First-principles data

At the PET-OMat-S+D3(BJ) (machine-learned potential) level, WMoS2Se2 (space group Pm) (-1% biaxial strain in the (001) plane) shows a volume of 18.4 Å3/atom.

According to PBE+D3(BJ)+U, 2H-cuprous aluminate has a volume of 9.9 Å3/atom. When it is measured, the volume is 9.99 Å³/atom (diffraction).

At the r²SCAN level, Ga2Al2N3Sb (space group Pm) shows a volume of 14.9 Å3/atom.

At the rigid-ion Morse (force field) level, BST50 (space group I4mm) (remark: doubtful) shows a volume of 12.5 Å3/atom.